According to DFT-PBEsol, Ni4SiGe3 (space group Pm) has a formation energy of -0.42 eV/atom. According to DFT-PBEsol, K2Cu2MnCdS4 (space group P-4m2) (superlattice period 1 + 1) has an electron effective mass m* of 2.13 mₑ. According to DFT-PBEsol, Mn2CuCoGe2 (space group P-6m2) has a net magnetic moment μ of 0.97 Bohr magnetons per atom. According to PBE+D3(BJ), an atomically thin sheet of Ge2P2Te (parallel bilayer, P-on-Ge stacking) has a WF of 4.96 eV. At the BLYP+D3(BJ) level, an atomically thin sheet of In2SeS (2L, θ = 180°, S atop In) (remark: doubtful) shows a conduction band minimum below the vacuum level of 4.41 eV. According to r²SCAN+rVV10, Sn2Ge2SSeTe2 (space group Pm) (superlattice period 4 + 4) has an average distance from Ge to its 3 nearest neighbors of 2.651 angstrom and an average distance from Sn to its 3 nearest neighbors of 2.822 angstrom. According to MEAM (force field), MnFeCo4Ni2 (space group P3m1) (superlattice period 1 + 1) has a G_H of 78.53 GPa, a Hill Young's modulus E_H of 207.3 GPa, a C11 of 305.6 GPa, a C12 of 143.7 GPa, a C13 of 126.7 GPa and a C33 of 321.6 GPa. At the DFT-PBE level, Ta2TiWC2N2 (space group P3m1) (superlattice period 2 + 2) shows a formation energy of -0.59 eV/atom. At the MACE-MPA-0 (machine-learned potential) level, rhombohedral perovskite AlLaO3 shows a mean atomic volume of 11.2 Å³ per atom. In the lab, AlLaO3 (R-3c) shows a volume of 11.05 Å³/atom (diffraction). At the rSCAN level, a sheet of Cd2AsI (two layers, parallel, I over a hollow) (remark: doubtful) shows an IP of 4.43 eV. At the PBE+D3(BJ) level, an atomically thin sheet of zirconium(IV) telluride (ZrTe2) shows a WF of 4.84 eV. At the optB88-vdW level, an atomically thin sheet of tungsten disulphide (WS2) (parallel bilayer, S-on-W stacking) shows an adhesion energy between the two layers of 0.430 J/m2. According to MS2, NbWGeSi3 (space group Cm) has an electronic DOS in a window of about ±0.4 eV centered on the Fermi energy of 0.256 states/eV per atom. According to DFT-PBE, Pb2FeSe2Te (space group P3m1) has a net magnetic moment μ of 0.62 Bohr magnetons per atom. At the MACE-MPA-0 (machine-learned potential) level, Fe4Sb2TeSe (space group P-6m2) (superlattice period 1 + 1) shows a formation energy of 0.03 eV/atom. According to PET-MAD-S 1.6 (machine-learned potential), Ga2NP (space group P3m1) has a mean atomic volume of 15.6 Å³ per atom.